DFT results

[DFT (PBEsol)] monoclinic La₈N₄Se₃Te₃ (Pm): volume = 26 Å³ per atom
[DFT (PBEsol)] rhombohedral O₆PbSc₂Zr (R32): calculated smallest direct gap = 2.334 eV
[PW91] EuCdZnP2 (P3m1), +3% biaxial strain in the (11-20) plane: calculated band gap = 0.0 eV
[SevenNet-l3i5 (machine-learned potential)] hexagonal BaCO₃ (P6₃/mmc): energy of formation = -2.2 eV per atom [lab value: BaCO3 (Pnma): formation enthalpy = -1218.8 kJ/mol (298 K)]
[PBE+D3(BJ)] 2H-Se₂W, [0001] axis strained by -4.5%, remaining dimensions unchanged: static permittivity = 15 [lab value: unstrained Se2W (P63/mmc): static permittivity = 9 (along c)]
[revPBE] tetragonal Cr₂P (I4₁/amd) (remark: doubtful: the average over energy may be far from the value at the Fermi level itself, and can even change the other way): density of states within about 0.2 eV of the Fermi level = 1.313 states/eV per atom
[r2SCAN meta-GGA] MoO₈V₂, nanosheet, uniaxially strained by +1% along a shortest lattice vector, transverse dimensions unchanged (remark: doubtful): ionization potential = 8.7 eV
[DFT (PBE)] monoclinic Al₂Ni (P2₁/m): shortest distance from Ni to its first shell of neighbours = 2.488 Å, longest distance from Ni to its first shell of neighbours = 2.933 Å
[DFT (PBE)] orthorhombic In₂N₄ScY (Pmmm): volume = 13 Å³ per atom
[PBE0] 1T-HfS₂: calculated smallest direct gap = 3.502 eV
[vdW-DF-cx] orthorhombic Au₄P₄PbSn (Amm2), under 1 GPa: density of states at the Fermi level = 0.345 states/eV per atom
[DFT (PBEsol)] W2MoSi6 (C2/m): energy of formation = -0.5 eV per atom
[DFT (PBE)] MnFePd6 (Fm-3m): net moment = 1.1 μB per atom
[MACE-MPA-0 (machine-learned potential)] wurtzite InN (P63mc): volume = 16 Å³ per atom [lab value: volume = 15.39 Å³/atom (diffraction)]
[DFT (PBE)] YSc2N3 (Immm): volume = 13 Å³ per atom
[DFT (PBEsol)] Ge2BiSbTe5 (P1), P1 order with 44% unlike pairs: energy relative to the Cm order = -3.148 meV/atom
[WC] S₂Se₂TaV, nanosheet: spin polarisation near the Fermi level = 14.05 %, largest spin moment on one atom = 1.112 μB
[PET-OMAD-S (machine-learned potential)] wurtzite BN, +1.5% biaxial strain parallel to (0001): lowest optical phonon at the zone centre (negative if imaginary) = 435.1 cm⁻¹
[WC] cubic Bi₂Na (Fd-3m) (remark: doubtful: the k-mesh, or the interpolation on it, may be too coarse): density of states within about 0.2 eV of the Fermi level = 0.628 states/eV per atom
[DFT (PBE)] orthorhombic Hf₂TaY (Pmm2), -2.4% biaxial strain parallel to (001): lattice constant a = 3.090 Å, lattice constant b = 4.934 Å, lattice constant c = 5.908 Å, density = 11.56 g/cm³, mean distance to the nearest neighbour = 3.020 Å, shortest distance from Y to its first shell of neighbours = 3.090 Å
[HSE06 hybrid DFT] O₃PdSe, nanosheet, in-plane ε_xx = ε_yy = +3% (remark: doubtful: it includes the strain energy of another functional's geometry): energy relative to the unstrained cell = -3.595 meV/atom
[DFT (PBE)] Sr6CN2S (P4/mmm) (remark: doubtful: so small a gap may close between the k-points): calculated band gap = 0.0 eV
[SevenNet-l3i5 (machine-learned potential)] rhombohedral HgSe₃Te₂Zn₄ (R3m): energy of formation = -0.5 eV per atom
[optB88-vdW] NiAs-type CrTe, [11-20] axis strained by +2%, remaining dimensions unchanged: density of states within about 0.2 eV of the Fermi level = 0.488 states/eV per atom, mean Fermi velocity = 3.715 10⁵ m/s, spin polarisation near the Fermi level = 60.63 %, largest spin moment on one atom = 3.699 μB [lab value: unstrained CrTe (NiAs type, P63/mmc): ordered moment = 2.45 μB (for Cr)]